First-principles data

Compound  Space group  Case  Method  Remark  Result  observed
NdOI  P4/nmm  -  LDA+U+SOC  -  max. atomic spin moment m$_{s}$ 2.787 μB; largest orbital moment magnitude on any atom 2.854 μB  -
Co$_{3}$Ni$_{2}$AgIn$_{2}$  R3m  -  BEEF-vdW  -  net magnetization 0.62 Bohr magnetons per atom  -
La3Zn2N3P2  I4/mmm  -  MACE-MPA-0 (machine-learned potential)  -  Hill shear modulus 30.91 GPa; polycrystalline Young's modulus (Hill) 83.26 GPa; C$_{11}$ 144.1 GPa; C$_{12}$ 58.93 GPa; C$_{13}$ 54.11 GPa; C$_{33}$ 200.7 GPa  -
C$_{3}$H$_{6}$N$_{10}$O$_{3}$  P1  at a pressure of 4 GPa  HSE06+D3(BJ)  -  computed energy band gap 2.09 eV  -
MoFeGaC  P-3m1  -  HISS  doubtful  mean atomic volume 12.1 Å³/atom  -
BeCdGe$_{2}$P$_{4}$  I$\bar{4}$  -  r2SCAN  -  effective mass of electrons 0.27 m_0  -
Sr$_{2}$MgTe$_{3}$  P$\bar{3}$m1  P$\bar{3}$m1-type order, 17% pairs of dissimilar atoms  mTASK  -  computed energy band gap 2.95 eV  -
SrPb$_{4}$Te$_{2}$Se$_{3}$  Cm  -  HSE06  -  enthalpy of formation -0.84 eV atom⁻¹  -
RhPdAs  P4/nmm  -  PBEsol  without LO-TO splitting  maximum zone-center phonon frequency (no LO-TO splitting) 295 cm⁻¹  -
BaSrNiVO$_{6}$  F$\bar{4}$3m  -  PBEsol  -  density of electronic states g(E) within roughly 0.2 eV on either side of the Fermi level 0.193 states/eV per atom; spin polarization near E$_{F}$ 53.56 %; max. atomic spin moment m$_{s}$ 0.723 μB  -
ZrNbPt$_{12}$Sb$_{2}$  I4/mmm  -  PBEsol  -  incompressibility 231 GPa  -
B$_{2}$AsP  P$\bar{4}$m2  -  DD-r2SCANH  -  computed energy band gap 1.53 eV  -
CaAlBr$_{6}$  Fm$\bar{3}$m  -  r2SCAN+D4  -  density of electronic states g(E) within roughly 0.2 eV on either side of the Fermi level 0.952 states/eV per atom  -
C$_{6}$H$_{4}$ClN$_{3}$  P$\bar{1}$  -  rVV10  doubtful  harmonic mean of the directional hole effective masses 4.186 m_0  -
Ba$_{2}$IrRhNb$_{2}$F$_{2}$  P$\bar{4}$m2  -  r2SCAN  -  enthalpy of formation -1.33 eV atom⁻¹  -
PdNi$_{2}$Si$_{2}$  I4/mmm  at a pressure of 4 GPa  PBEsol  -  mean atomic volume 12.5 Å³/atom  -
Ca2MgSi2O7  P-421m  -  vdW-DF2  -  threshold energy for strong absorption (10 per micrometer) 5.966 eV; reflectance at 589 nm 7.275 %; n at 589 nm 1.739; k (589 nm) 0.000; n at 193 nm 2.147; k (193 nm) 0.196  refractive index = 1.65 (akermanite, at 589 nm, single value)
PbSiC$_{2}$  R3m  in the GeSiC$_{2}$ lattice  OFR2  -  computed energy band gap 0.00 eV  -
Pt$_{5}$Co$_{2}$Sn  I4/mmm  -  MS-B86bl  -  net magnetization 0.57 Bohr magnetons per atom  -
Cs$_{2}$Rb$_{2}$HgSb$_{2}$  R$\bar{3}$m  -  HSE06  -  computed E$_{g}$ (direct) 1.423 eV; harmonic mean of the directional hole effective masses 1.208 m_0  -
Mg2RuH6  Fm-3m  at 3 GPa  r2SCAN  doubtful  harmonic mean of the directional hole effective masses 7.307 m_0  -
Pd$_{8}$Li  I4/mmm  -  GFN1-xTB (tight binding)  -  C$_{44}$ 38.06 GPa; Poisson's ratio (Voigt–Reuss–Hill average) 0.406; v$_{L}$ (polycrystal) 3.942 km/s; aggregate shear-wave velocity V$_{S}$ 1.571 km/s; Θ$_{D}$ (elastic) 213.2 K  -
Ru5Mo3  P4/mmm  -  HSE06  doubtful  density of electronic states g(E) within roughly 0.2 eV on either side of the Fermi level 0.446 states/eV per atom  -
Ag$_{9}$Cu  P4/m  -  HSE06  doubtful: it includes the strain energy of another functional's geometry  enthalpy of formation 0.03 eV atom⁻¹  -
SrCuSF  P4/nmm  -  HSE06  -  a-axis lattice constant 3.959 Å; c lattice constant 8.686 Å; ρ 4.933 g/cc; nearest-neighbor distance averaged over all atoms 2.445 Å; shortest Cu nearest-neighbour distance 2.427 Å; longest Cu–neighbour distance in the first coordination sphere 2.427 Å  a = 3.956, c = 8.659 Å (diffraction)
Heusler TiCu$_{2}$Al  -  under biaxial strain of -2.4% in the (111) plane  TM  -  computed energy band gap 0.00 eV  -
In3Ga3Al4P6As4  Cm  -  r2SCAN  -  harmonic mean of the directional hole effective masses 0.259 m_0  -
SrZrO$_{3}$  Cmcm  at a pressure of 7.5 GPa  PBEsol  -  effective mass of electrons 0.60 m_0  -
ZrCo$_{2}$Si$_{3}$  I4/mmm  -  SevenNet-l3i5 (machine-learned potential)  -  lowest Γ-point phonon frequency excluding acoustic modes (imaginary reported as negative) 65.12 cm⁻¹  -
CoPt$_{3}$Ni$_{4}$  Imm2  -  PBEsol  -  net magnetization 0.72 Bohr magnetons per atom  -
Sc4AgZn2Al  C2  -  BEEF-vdW  doubtful: it includes the strain energy of another functional's geometry  total energy with respect to the R$\bar{3}$m-ordered phase 0.107 meV per atom  -
MnPt$_{2}$Al  Cmmm  -  WC  not the ground state  net magnetization 1.04 Bohr magnetons per atom  -